First-principles data

At the r2SCAN level, monoclinic In₈P₃As₅ in Pm, #6 (Pm-type order, 46% pairs of dissimilar atoms) shows a volume per atom of 27.4 A^3/atom.
According to LDA, monoclinic K₂SnGeCl₆ in Pm, #6 ((100) in-plane biaxial strain of -0.75%) has a conduction-band effective mass of 0.84 m_e.
At the LDA level, trigonal InGaAlN₃ in P3m1, #156 shows an elastic stiffness constant C33 of 381.0 GPa, an elastic stiffness constant C44 of 71.23 GPa, a Poisson's ratio νH in the Hill approximation of 0.289, a Vickers hardness predicted by an empirical model of 13.04 GPa, a longitudinal sound velocity vl (polycrystalline) of 7.107 km/s and a transverse wave speed cT in a polycrystalline solid of 3.870 km/s.
According to MACE-MPA-0 (machine-learned potential), tetragonal LiCuH₂ in P4/mmm, #123 has a ΔEf of -0.15 eV/atom.
According to PBE, monoclinic ZrMo₂N₃ in C2/m, #12 has a mass density of 8.361 g/cc, an average nearest-neighbour interatomic distance of 2.163 Å, an a-axis length of 13.75 Å, a b-axis lattice constant of 3.074 Å, a cell parameter along the c axis of 6.409 Å and a lattice parameter β (conventional cell) of 107.5 degrees.
At the PBEsol level, Ga2O3 in Pbcn (-2.4% biaxial strain in the (001) plane) shows a harmonic mean of the directional hole effective masses of 1.506 m_e, an E_strained − E_unstrained of 15.42 meV/atom and an average in-plane normal stress (+ tensile, − compressive) of -10.89 GPa.
At the PBE level, orthorhombic Ni₂GeSi in Pmm2, #25 (+1% uniaxial deformation along [100]) shows a largest Si–ligand distance in the first coordination shell of 2.773 Å and an average lateral strain of -0.504 %.
According to PBE, orthorhombic ZrHfSiGe in Pmm2, #25 (at the lattice parameters of ZrTiSiGe) has a D(E) averaged from about 0.2 eV below to about 0.2 eV above EF of 0.399 states/eV per atom.
At the PBE level, zircon-type ScPO₄ (+1.5% strain along [110], no Poisson relaxation) shows a calculated energy gap of 4.62 eV. In experiments on unstrained ScPO4 (I41/amd), the optical gap is 7.5 eV (powder, exciton peak in VUV luminescence excitation spectrum).
According to PBEsol, Pb7S4Se3 in R3m has a calculated energy gap of 0.17 eV.
At the LDA level, tetragonal LaPd₂Ge₂ in I4/mmm, #139 shows a D(E) averaged from about 0.2 eV below to about 0.2 eV above EF of 0.583 states/eV per atom.
According to r2SCAN, orthorhombic InGaAs₂ in Aem2, #39 has a volume per atom of 25.5 A^3/atom.
According to PBEsol, orthorhombic KAlZr₂O₆ in Amm2, #38 has a conduction-band effective mass of 0.65 m_e.
At the MACE-MPA-0 (machine-learned potential) level, monoclinic Ag₃Cu₃Sn₂ in Pm, #6 shows a ΔEf of 0.05 eV/atom.
At the PBE+D3(BJ) level, rhombohedral BiSbSTe₂ in R3m, #160 shows a volume per atom of 29.4 A^3/atom.
According to LDA, monoclinic VCo₂PdSi₂ in P2₁/m, #11 (at the lattice parameters of VCo₂NiSi₂) has a D(E) averaged from about 0.4 eV below to about 0.4 eV above EF of 0.815 states/eV per atom.
According to PBEsol, Ba2ScTaO6 in Pmm2 (-1.5% uniaxial strain along [100]) has an E_strained − E_unstrained of 3.083 meV/atom and a uniaxial stress (tension positive) of -4.595 GPa.
At the rev-vdW-DF2 level, trigonal Zn₂SbBr in P3m1, #156 (at the lattice parameters of Zn₂AsBr) shows a calculated energy gap of 0.00 eV.
According to LDA, cubic ScCu in Pm3̄m, #221 (at the lattice parameters of ScAg) has a calculated energy gap of 0.00 eV. Measurements on unstrained ScCu (CsCl type, Pm-3m) find a band gap of 0 eV (a metal, no gap).
According to r2SCAN, Pt2GeSi in P4/mmm (at 8 GPa) has a D(E) averaged from about 0.2 eV below to about 0.2 eV above EF of 0.446 states/eV per atom and a Fermi velocity averaged over the Fermi surface of 6.900 10⁵ m/s.
According to r2SCAN, monoclinic PbMg₅S₃Se₃ in Cm, #8 has a ΔEf of -1.35 eV/atom.
At the PBEsol level, rhombohedral Ti₃SnO₈ in R3̄, #148 shows a mass density of 5.457 g/cc, an average nearest-neighbour interatomic distance of 1.978 Å, an a-axis length of 6.990 Å, a cell parameter along the c axis of 8.420 Å and an average distance from the Ti site to its 6 nearest neighbors of 1.983 Å.
At the vdW-DF-cx level, cubic La₃Tl in Pm3̄m, #221 shows a D(E) averaged from about 0.2 eV below to about 0.2 eV above EF of 1.427 states/eV per atom and a Fermi velocity averaged over the Fermi surface of 2.771 10⁵ m/s.
At the MACE-MPA-0 (machine-learned potential) level, Heusler Co₂FeSi shows a longitudinal sound velocity vl (polycrystalline) of 6.735 km/s, a transverse wave speed cT in a polycrystalline solid of 3.311 km/s and a Debye temperature from elastic wave velocities of 496.7 K.
According to PBE, monoclinic Ti₂HfMoC₄ in P2/m, #10 (+1.2% uniaxial deformation along [001]) has a D(E) averaged from about 0.2 eV below to about 0.2 eV above EF of 0.391 states/eV per atom, an E_strained − E_unstrained of 2.246 meV/atom and a uniaxial stress (tension positive) of 5.454 GPa.
According to MACE-MPA-0 (machine-learned potential), hexagonal Ni₂AsSb in P6̄m2, #187 (-1.5% uniaxial deformation along [112̄0]) has a volume per atom of 16.1 A^3/atom.
According to rev-vdW-DF2, monoclinic MoSnSe₄ in P2/m, #10 has a D(E) averaged from about 0.2 eV below to about 0.2 eV above EF of 0.553 states/eV per atom.
At the PBEsol level, monoclinic CsRbBi₂F₈ in P2/m, #10 ((010) in-plane biaxial strain of +0.5%) shows an E_strained − E_unstrained of 0.231 meV/atom and an average in-plane normal stress (+ tensile, − compressive) of 0.356 GPa.
According to SevenNet-0 (machine-learned potential), orthorhombic ScLuTa₂O₈ in Imm2, #44 has a lowest ω_opt(Γ) (< 0 if imaginary) of 67.82 cm⁻¹.
According to r2SCAN, tetragonal Ba₂SnPbO₆ in P4/mmm, #123 (at 8 GPa) has a relative change in volume ΔV/V0 of -5.074 %.
At the PET-MAD-S 1.6 (machine-learned potential) level, rock-salt PbTe in Fm-3m (+0.5% uniaxial strain along [001]) shows a lowest ω_opt(Γ) (< 0 if imaginary) of 28.18 cm⁻¹.
At the r2SCAN level, PbMg3S4 in R3m (at 4 GPa) shows a calculated energy gap of 1.65 eV.